Computed values

LAK run on RbAuCl4 (rubidium tetrachloroaurate(III)) in C2/c finished: unit cell dimension a = 12.287 Å, unit cell dimension b = 5.771 Å, lattice parameter c = 9.929 Å, β = 101.08 ° [lab value: b = 5.902 Å (crystal structure determination, on the paper's own axes)]
HSE06 run on Ca2CuO3 (dicalcium cuprate) in Immm finished: theoretical energy band gap = 3.35 eV [lab value: band gap = 1.7 eV (electron spectroscopy)]
DD-r2SCANH run on tetragonal CsAuI3 perovskite in I4/mmm, lattice parameters and atomic positions from r2SCAN+rVV10 (remark: without spin–orbit coupling, which may invert its bands) finished: theoretical energy band gap = 0.79 eV [lab value: band gap = 1.31 eV (mixed-valence double perovskite, direct)]
r2SCAN+D3 run on CeIn3 in Pm-3m finished: ΔE_f = -0.54 eV/atom [lab value: formation enthalpy = -47.88 kcal/mol, or -0.5191 eV/atom (AuCu3 type, 298 K, DTA)]
vdW-DF2 run on bismite (bismuth trioxide) finished: ΔE_f = -1.39 eV/atom [lab value: formation enthalpy = -577 kJ/mol (298 K)]
rVV10 run on CsCl-type thallous bromide in Pm-3m finished: longitudinal sound velocity = 2.37 km s⁻¹, shear wave velocity = 1.20 km s⁻¹, Debye temp. = 126 K [lab value: longitudinal speed of sound = 2.13 km/s (298 K), transverse speed of sound = 1.096 km/s (CsCl type, single crystal, 298 K, Hill average of single-crystal constants, ultrasonic pulse), Debye temperature = 114 K (from elastic constants)]
LAK run on Heusler Mn2VAl in Fm-3m finished: atomic volume = 14.7 Å³ per atom
r2SCAN+rVV10 run on hexagonal PtSn finished: atomic volume = 20.1 Å³ per atom [lab value: volume = 19.81 Å³/atom (diffraction)]